Task: estimate the r2SCAN result for KNaRb2Se2 [P4mm].
Answer: ΔH_f -1.10 eV atom⁻¹

Q: What does PBEsol give for Pd2In3 [P-3m1] ((0001) biaxial strain, ε = -0.8%) (remark: doubtful: the k-mesh, or the interpolation on it, may be too coarse)?
A: The strain-induced change in total energy is 1.209 meV atom⁻¹ and the mean in-plane normal stress in the tension-positive convention is -1.411 GPa.

Q: What does CAM-B3LYP give for InGaSSe [P3m1] (-1.5% biaxial strain in the (0001) plane)?
A: The computed minimum direct energy gap is 4.255 eV.

Task: estimate the rigid-ion Morse (force field) result for NiAs-type BaO [P63/mmc] (+2% biaxial strain in the (10-10) plane).
Answer: lowest optical-branch frequency at the BZ center (negative for an imaginary mode) 79.42 1/cm

Q: What does HSE06 give for Sn2Sb2Se5 [Cm]?
A: The ΔH_f is -0.29 eV atom⁻¹.
When Sn2Sb2Se5 (phase not stated) is measured, the formation enthalpy is -338.6 kJ/mol (298 K, EMF).

Q: What does MACE-MPA-0 (machine-learned potential) give for TiZrWN3 [P-6]?
A: The isotropic shear modulus μ (Hill approximation) is 114.3 GPa, the Hill-averaged Young's modulus is 304.5 GPa, the single-crystal elastic constant C11 is 468.6 GPa, the single-crystal elastic constant C12 is 210.1 GPa, the single-crystal elastic constant C13 is 187.4 GPa and the single-crystal elastic constant C33 is 637.3 GPa.

Task: estimate the r²SCAN+rVV10 result for VPb2I6 [C2/m].
Answer: lowest optical-branch frequency at the BZ center (negative for an imaginary mode) 14.20 1/cm

Q: What does vdW-DF give for SrCa2LaRh [P4/mmm]?
A: The V/N is 37.5 Å³/atom.

Task: estimate the PBEsol result for wurtzite GaAs ((11-20) biaxial strain, ε = -3%) (remark: without LO-TO splitting).
Answer: highest Γ-point phonon frequency 284 1/cm
Experimentally, GaAs (P63mc) has a highest zone-centre phonon of 267 cm⁻¹ (nanostructure, Raman scattering at room temperature).

Q: What does r2SCAN give for Co4HfTiSi4 [Cmmm]?
A: The bulk resistivity at room temperature is 16.5 μΩ-cm.

Q: What does PBEsol give for WTiRh6 [P-6m2]?
A: The single-crystal elastic constant C33 is 556.1 GPa, the single-crystal elastic constant C44 is 128.0 GPa, the Voigt-Reuss-Hill Poisson ratio ν_VRH is 0.278, the longitudinal wave speed c_L in a polycrystal is 6.214 km s⁻¹, the isotropic aggregate V_S is 3.449 km s⁻¹ and the Debye characteristic temperature from elastic data is 477.0 K.

Task: estimate the LDA result for CdAt2 [R-3m].
Answer: electron band mass 0.11 m0

Q: What does DD-RSH-CAM give for ScAlB2N4 [Pm]?
A: The computed band gap is 4.21 eV.

Task: estimate the r2SCAN result for ordered Sn0.5Ge0.5 [P6_3mc] (-0.5% strain applied along the [0001] axis).
Answer: unit-cell edge length a 4.321 Å, c-axis lattice parameter 7.083 Å, D_calc 5.550 g/cm³, average nearest-neighbor distance ⟨d_NN⟩ 2.647 Å, minimum first-shell distance around Ge 2.647 Å and longest Ge–X distance (X = first-shell neighbor) 2.655 Å

Task: estimate the r2SCAN result for GaAl2P2As [P3m1] (+1% strain applied along the [11-20] axis) (remark: without LO-TO splitting).
Answer: highest Γ-point phonon frequency 440 1/cm

Q: What does r²SCAN+D4 give for Cd2Mg2HgZnS6 [Cm]?
A: The electron band mass is 0.21 m0.

Q: What does PET-MAD-S 1.6 (machine-learned potential) give for LaPdPb2Si [I4mm]?
A: The V/N is 24.6 Å³/atom.

Task: estimate the HISS+SOC result for Pt2AgGa [P4/mmm].
Answer: computed band gap 0.00 eV

Task: estimate the HSE06 result for Li5PS [P4/mmm] (+1.6% strain applied along the [001] axis).
Answer: computed band gap 2.02 eV

Q: What does PBEsol give for FeB-type TiSi [Pnma]?
A: The density of electronic states g(E) within roughly 0.2 eV on either side of the Fermi level is 0.299 states/eV per atom.

Q: What does PBEsol give for Cu3TaS3Te [R3m] (remark: without LO-TO splitting)?
A: The highest Γ-point phonon frequency is 411 1/cm.

Task: estimate the r2SCAN result for Na2HOCl [P2_1/m] (remark: doubtful: two programs disagree under PBEsol).
Answer: unit-cell edge length a 5.838 Å and β (conventional cell) 102.2 deg

Q: What does PBEsol give for Y2ScAlN4 [Pmmm] (remark: without LO-TO splitting)?
A: The highest Γ-point phonon frequency is 658 1/cm.

Task: estimate the r²SCAN+SOC result for Ru2W3C2N3 [P-6m2].
Answer: density of electronic states g(E) within roughly 0.2 eV on either side of the Fermi level 0.518 states/eV per atom, maximum local spin moment 0.829 μB and maximum absolute local orbital moment 0.007 μB